Computed values

## cubic dimagnesium carbide (space group #225), Cd_Mg center, 1 out of 32
DSH results
calculated widest gap near the Fermi level: 1.606 eV
calculated gap between filled and empty levels: 1.606 eV

## tetragonal tantalum disulfide (space group #136)
PET-OMAD-S (machine-learned potential) results
volume: 20 Å³/atom
expt.: TaS2 (Fmm2): volume = 35.06 Å³/atom (diffraction)

## monoclinic ordered Ba0.5Sr0.5Mg2Ti2O7 (space group #8)
DFT (r2SCAN) results
calculated band gap: 1.2 eV

## tetragonal HfIrRhSn (space group #119), neutral V_Hf center, 32-atom simulation cell
hybrid DFT (HSE06) results
remark: doubtful
density of states within about 0.4 eV of the Fermi level: 0.256 states/eV per atom